fluorite-type BaF2 (+1.6% [111] uniaxial strain) was studied in WC, where its calculated smallest valence-to-conduction band gap at the same k-point equals 6.835 eV. Measurements on unstrained BaF2 (fluorite, Fm-3m) find a smallest direct gap of 11.0 eV (single crystal, Γ15-Γ1 interband transition, above exciton peak, reflection spectra).
Al2Ga3N5 (space group R3m, rhombohedral) was studied in HSE06+D4, where its calculated smallest valence-to-conduction band gap at the same k-point equals 3.615 eV. Measurements on Al0.4Ga0.6N (alloy, wurtzite, P63mc) find a band gap of 4.22 eV (film, 295 K, optical transmission).
WSTe (space group Pm, monoclinic) (biaxial ε∥ = +2%, (001) plane) was studied in GLLB-SC, where its calculated smallest valence-to-conduction band gap at the same k-point equals 0.595 eV.
AsSI (space group Pnma, orthorhombic) (biaxial ε∥ = -1%, (001) plane) was studied in r2SCAN+D3(BJ), where its calculated smallest valence-to-conduction band gap at the same k-point equals 1.831 eV.